rVV10 predicts that trigonal Hf2TaSe2Te4 (#156) has a calculated band gap E_g of 0.00 eV.

rMS-RPBEl predicts that Na2SnF6 (P-31m) (on the lattice of Na2TiF6) has a calculated band gap E_g of 5.76 eV.

r2SCAN gives orthorhombic Na2PbBr4 (#65) a calculated band gap E_g of 3.66 eV.

HSE12 gives tetragonal KCsAl2Si2 (#99) a calculated band gap E_g of 0.00 eV.

PBEsol gives rhombohedral Pb2Hg2STe3 (#160) a calculated band gap E_g of 0.00 eV.

HSE06 gives monoclinic ScInZr4N6 (#12) a calculated band gap E_g of 0.00 eV.

mTASK predicts that CsK2I3 (P-3m1) has a calculated band gap E_g of 7.59 eV.

PBE0 predicts that tetragonal Al2S2Te (#109) has a calculated band gap E_g of 4.24 eV.

HSE06 gives tetragonal GaAl2As3 (#119) (uniaxial [001] strain of -2%) a calculated band gap E_g of 1.92 eV.

Measurements on Bi4O7 (P-1) find a band gap of 1.82 eV (powder, UV-vis diffuse reflectance). BEEF-vdW gives triclinic Bi4O7 (#2) a calculated band gap E_g of 1.28 eV.

r²SCAN+rVV10 gives tetragonal Ca10CuAg (#139) (+2.4% (110) biaxial strain) a calculated band gap E_g of 0.00 eV.

r²SCAN+D3(BJ) gives Cs2Li2Cd2Se3S (C2) a calculated band gap E_g of 2.40 eV.

HSE06 gives orthorhombic Cu2SnS2Se (#36) a calculated band gap E_g of 0.61 eV.

LDA predicts that rhombohedral SrSnTe2 (#166) has a calculated band gap E_g of 1.11 eV.

LDA (VWN) predicts that trigonal MgIr2Sn2 (#164) (-0.75% (11-20) biaxial strain) has a calculated band gap E_g of 0.00 eV.

optB88-vdW gives monoclinic Ga2AlP2As (#8) (uniaxial [100] strain of +1.6%) a calculated band gap E_g of 1.17 eV.

Experimentally, LiNiO2 (R-3m) has a band gap of 0.4 eV (powder). optB86b-vdW gives monoclinic lithium nickel oxide (LiNiO2) (#14) a calculated band gap E_g of 0.00 eV.

DD-RSH-CAM predicts that NaGaSe2 (I4/mcm) has a calculated band gap E_g of 3.10 eV.

In the lab, unstrained MgSe (zincblende, F-43m) shows a band gap of 4.0 eV. HSE12 predicts that rhombohedral magnesium selenide (MgSe) (#160) (uniaxial [1-100] strain of +1.6%, laterally clamped) has a calculated band gap E_g of 3.85 eV.

PBEsol gives ScTiCo4 (F-43m) a calculated band gap E_g of 0.00 eV.

In experiments on MgZn2O3 (alloy, P63mc), the band gap is 3.99 eV (film, optical transmission). HSE06 gives MgZn2O3 (Imm2) a calculated band gap E_g of 3.05 eV.

r2SCAN predicts that rhombohedral Sc4Au3In (#166) (-1% (10-10) biaxial strain) has a calculated band gap E_g of 0.00 eV.

GW (G0W0 from HSE06) predicts that hexagonal RbZnSb (#187) has a calculated band gap E_g of 1.33 eV.

Measurements on GeSe (orthorhombic) find a band gap of 1.2 eV (approximate value). HSEsol+SOC gives rhombohedral germanium selenide (GeSe) (#166) a calculated band gap E_g of 0.19 eV.